According to revPBE, Au4CuAgSn6 in P3m1 (+1.5% uniaxial strain along [0001]) has a D(E) averaged from about 0.4 eV below to about 0.4 eV above EF of 0.338 states/eV per atom.

According to DFT (LDA), orthorhombic YScNi2Ga10 in Pmmm (+4.5% shear deformation between [100] and [001]) has a mean distance to the closest neighbouring atom of 2.528 Å, a minimum first-shell distance around Sc of 2.791 Å and a first-shell Sc bond distance (max.) of 2.937 Å.

According to non-SCC DFTB (tight binding), high quartz (SiO2) ((11-20) biaxial strain, ε = +1%) has an atomic volume of 13.1 Å3/atom. In experiments on unstrained SiO2 (P6222), the volume is 13.23 Å³/atom (diffraction).

According to DFT-PBE, hexagonal HfMn6Sn6 in P6/mmm has an a of 5.396 Å and a lattice constant c of 8.950 Å. When it is measured, a = 5.449, c = 8.977 Å (300 K, neutron powder diffraction).

According to rev-vdW-DF2, trigonal TiSSe in P3m1 (same cell size and shape as HfSSe) has a mean distance to the closest neighbouring atom of 2.515 Å and a mean Ti-site bond distance (CN = 6) of 2.544 Å.

According to DFT (r2SCAN), CuAu-type InGaP2 has a theoretical lowest direct band-gap energy E_dir of 1.362 eV. Experimentally, InGaP2 (alloy, F-43m) has a band gap of 1.9 eV (295 K).

According to DFT-PBE, cubic Pb2ScTaO6 has a D_calc of 8.886 g cm⁻³, a mean distance to the closest neighbouring atom of 2.190 Å, an a of 8.195 Å and a mean Sc-site bond distance (CN = 6) of 2.097 Å. When it is measured, a = 8.136 Å (powder X-ray diffraction).

According to DFT-PBEsol, a 2D sheet of GaS has a mean in-plane stiffness (2D Young's modulus) of 77.45 N/m.

According to DFT-PBEsol, tetragonal SnSi2 in I4/mmm (at p = 3 GPa) has a theoretical electronic band gap of 0.00 eV.

According to SevenNet-l3i5 (machine-learned potential), Cu6AlSn in Pmm2 has a lowest optical phonon frequency at Γ (imaginary shown as negative) of 86.50 cm⁻¹.

At the DFT (r2SCAN) level, C15 CaAl2 in Fd-3m shows an a of 7.986 Å, a D_calc of 2.453 g cm⁻³ and a mean distance to the closest neighbouring atom of 2.986 Å. Experiment gives it a = 8.04 Å (C15 (Cu2Mg type), diffraction) and a density of 2.405 g/cm³ (X-ray density).

According to GFN1-xTB (tight binding), tetragonal In4BPAs4 in I4mm has an atomic volume of 18.4 Å3/atom.

At the DFT (LDA) level, ScInN2 in R-3m (-3.6% biaxial strain in the (0001) plane, other dimensions held) shows a lowest optical phonon frequency at Γ (imaginary shown as negative) of 161.1 cm⁻¹.

At the PET-OMAD-S (machine-learned potential) level, trigonal ZnSiN2 in P3m1 (under uniaxial strain of +1.6% in the [1-100] direction, other dimensions fixed) (remark: without LO-TO splitting) shows a highest Γ-point phonon frequency of 993 cm⁻¹.

At the DFT-PBE level, rhombohedral ZrV4Ni5Sn5 in R3m shows a magnetization M of 0.26 Bohr magnetons per atom.

At the DFT-PBEsol level, rhombohedral HgZnSe2 in R-3m shows a lowest optical phonon frequency at Γ (imaginary shown as negative) of -44.68 cm⁻¹.